Crystal  Space group  Case  measured  Functional  Remark  Average volume per atom [Å³/atom]
Cu$_{2}$Ge$_{3}$Se$_{5}$  R$\bar{3}$m  -  -  DFT (r2SCAN)  -  19
TiRu$_{6}$Si$_{5}$  Cmmm  -  -  hybrid DFT (HSE06)  -  12
La2OSeF2  R-3m  at 16 GPa  -  DFT (r2SCAN)  -  16
HfNbS$_{4}$  P$\bar{3}$m1  -  -  rVV10  -  21
Rn  P63/mmc  -  -  PET-MAD-S 1.6+D3(BJ) (machine-learned potential)  -  66
CH$_{5}$NO$_{2}$  Pc  at 4 GPa  -  vdW-DF2  -  8
Fr$_{3}$KBr$_{4}$  Cmmm  -1.5% strain applied along the [010] axis  -  DFT (r2SCAN)  -  48
ZrPtS$_{4}$  P2/c  -  -  rVV10  doubtful: it relaxed to a cell whose proportions differ from the given one's by over 8%  21
Rb$_{2}$Cd$_{2}$AsBi  P4mm  -  -  TPSSh  -  33
InGa$_{2}$AlSb$_{4}$  C2  -  -  SevenNet-l3i5+D3(BJ) (machine-learned potential)  -  30
Hf$_{2}$Ti$_{2}$IrCu  P4/mmm  -  -  hybrid DFT (HSE06)  -  17
Sc4Pt3Zn  P4/mmm  -  -  DFT (r2SCAN)  -  18
Rb₂InBiI₆  No. 225  -  -  DFT (LDA)  -  45
NbW$_{7}$  P4/mmm  at 8 GPa  -  DFT (PBEsol)  -  15
ScTa$_{6}$Nb$_{2}$  P$\bar{3}$m1  -2% strain applied along the [11$\bar{2}$0] axis  -  PET-OMat-S (machine-learned potential)  -  19
GeAsSe  Pnna  -  volume 24.94 Å³/atom (diffraction)  PET-MAD-S 1.6+D3(BJ) (machine-learned potential)  -  26